Cs1 K1 Na2 Te2 (C2/m, no. 12), Hg_{Na}, site fraction 1/8 by N12 -> energy of substitution 1.35 eV
Mg2VBr6 (C2/m), sheet, 1 layer by DFT-LDA -> E_vac − E_CBM 3.61 eV
TiRuPtAl (P4mm) by r²SCAN+D3(BJ) -> density of states within about 0.2 eV of the Fermi energy 0.459 states/eV per atom, mean carrier speed at the Fermi energy 3.621 10⁵ m/s
F6 Ga1 Hg1 Tl1 (P312, no. 149) by DFT (PBEsol) -> bulk modulus B 33 GPa
As5 Ga1 In4 (R3m, no. 160), (11-20) face, 6.4 Å thick film by DFT (r2SCAN) -> E_vac − E_CBM 4.45 eV
N1 V2 Zn1 (P6_3/mmc, no. 194), neutral N_{Zn}, 32-atom supercell, referenced to the pure elements by vdW-DF3-opt1 (remark: doubtful: it includes the strain energy of another functional's geometry) -> defect formation enthalpy ΔHf 1.06 eV
Mg1 N1 Sc2 (P6_3/mmc, no. 194), (10-10) face, 5.5 Å thick film by hybrid DFT (HSE06) -> calculated band gap 0.00 eV
Al1 Co2 Ir2 Ti2 Zn1 (P-4m2, no. 115) by r²SCAN+rVV10 -> density of states within about 0.4 eV of the Fermi energy 0.324 states/eV per atom, DOS spin polarization near EF 59.55 %, largest on-site spin moment 1.062 μ_B
Ga1 Ir1 O6 Sr1 (P312, no. 149) by DFT (r2SCAN) -> unit-cell edge length a 5.145 Å, cell parameter along the c axis 5.356 Å, density ρ 6.025 g/cm³, mean nearest-neighbour distance 1.973 Å, minimum distance between any two atoms 1.894 Å
Bi1 O2 S3 Sb1 Sr2 (Cm, no. 8) by SOGGA11 (remark: doubtful: it includes the strain energy of another functional's geometry) -> formation energy -1.23 eV/atom
Ge5 Sn1 (P1, no. 1), Bi_{Sn} (site 2 of 2), site fraction 1/6 by DFT (r2SCAN) -> energy of substitution 1.04 eV
Ni5Cu (P-6m2), (11-20) surface, 7.4 Å film by hybrid DFT (HSE06) (remark: doubtful: the cells may be in different spin or electronic states, so their differences needn't come from the stated change) -> workfunction 4.11 eV
Ag1 Au1 Cu1 Mg3 Y3 (P3, no. 143), neutral Cu_{Mg}, 27-atom supercell by DFT (PBEsol) -> density of states within about 0.4 eV of the Fermi energy 0.786 states/eV per atom
Ag3 F2 S1 (Immm, no. 71), (010) face, 9.8 Å thick film by optB88-vdW (remark: doubtful: it includes the strain energy of another functional's geometry) -> surface energy σ 0.49 J m⁻²
tetragonal Ba2CaReO6, (100) face, 11.8 Å thick film by hybrid DFT (HSE06) -> calculated band gap 0.00 eV
BaSr2Zn4 (Immm), (100) surface, 6.6 Å film by DFT (r2SCAN) -> mean nearest-neighbour distance 2.942 Å, vertical distance between the film's topmost and bottommost nuclei 4.423 Å, minimum distance between any two atoms 2.651 Å
In4Ga3N7 (Cm), As substituting for N (site 6 of 7), 1 in 21 by PBE0+SOC -> calculated largest energy gap near the Fermi level 1.000 eV, calculated ε(lowest unoccupied) − ε(highest occupied) 1.000 eV
VMnCoPt (P-1) by MACE-MPA-0 (machine-learned potential) -> G_VRH 114.2 GPa, VRH Young's modulus 282.7 GPa, Poisson's ratio (Hill) 0.237, longitudinal acoustic velocity (polycrystalline average) 5.367 km s⁻¹, transverse sound velocity vt of the polycrystalline aggregate 3.150 km s⁻¹, Debye temperature derived from elastic moduli 442.4 K
In2 Sr2 Zn1 (C2/m, no. 12), Li_{Zn}, site fraction 1/6 by DFT (PBEsol) -> density of states within about 0.4 eV of the Fermi energy 0.692 states/eV per atom
Fr1 Hg1 Li1 Se2 (I-4m2, no. 119), (100) face, 6.6 Å thick film by DFT (PBEsol) -> mean nearest-neighbour distance 2.737 Å, vertical distance between the film's topmost and bottommost nuclei 4.852 Å, minimum distance between any two atoms 2.419 Å
KLaS2 (R-3m) by hybrid DFT (HSE06) -> mean atomic volume 29.2 A^3/atom; vs experimental value: volume = 28.79 Å³/atom (300 K, diffraction)
YHOS (P21/m) by SevenNet-l3i5 (machine-learned potential) -> G_VRH 27.63 GPa, VRH Young's modulus 72.42 GPa, Poisson's ratio (Hill) 0.310, longitudinal acoustic velocity (polycrystalline average) 5.276 km s⁻¹, transverse sound velocity vt of the polycrystalline aggregate 2.767 km s⁻¹, Debye temperature derived from elastic moduli 366.6 K
B1 Ni6 Sn2 (Fm-3m, no. 225), (111) face, 4.3 Å thick film by PBEsol+DMFT -> largest paramagnetic-state d-shell local moment at long times 0.092 μ_B, largest instantaneous d-shell magnetic moment 1.006 μ_B, effective mass enhancement 1.443
Mg1 Pt4 Sc1 Si2 (Amm2, no. 38), neutral Sc_{Pt} (site 1 of 2), 24-atom supercell, referenced to the pure elements by DFT (r2SCAN) -> defect formation enthalpy ΔHf 1.06 eV
In4AsSb3 (I-42m) by HSE12 -> calculated band gap 0.43 eV
Cu3 Mo1 Te4 (P-43m, no. 215), neutral Va_{Te}, 32-atom supercell by DFT (r2SCAN) -> average outward displacement of the defect's nearest neighbors -0.280 Å, largest displacement magnitude among host-lattice atoms 0.354 Å
Hf3 Si8 Ti5 (Pm, no. 6) by DFT (r2SCAN) -> unit-cell edge length a 6.663 Å, unit-cell edge length b 3.685 Å, cell parameter along the c axis 10.16 Å
C1 Se1 Ti1 Zr1 (P6_3mc, no. 186), neutral Ti_{i}, 32-atom supercell by DFT (r2SCAN) -> largest displacement magnitude among host-lattice atoms 0.231 Å
Ta5Mn4Fe (P4/mmm) by hybrid DFT (HSE06) -> DOS spin polarization near EF 21.65 %, largest on-site spin moment 2.025 μ_B
half-Heusler MgPdSb (F-43m, no. 216) by rMGGAC -> density of states within about 0.2 eV of the Fermi energy 0.398 states/eV per atom, mean carrier speed at the Fermi energy 8.414 10⁵ m/s
Be1 Hg3 Te4 (I-42m, no. 121), (100) face, 9.4 Å thick film by DFT (PBEsol) -> ionization potential 5.38 eV
Fe4 Hf3 In1 (C2/m, no. 12) by HSEsol -> density of states within about 0.4 eV of the Fermi energy 0.433 states/eV per atom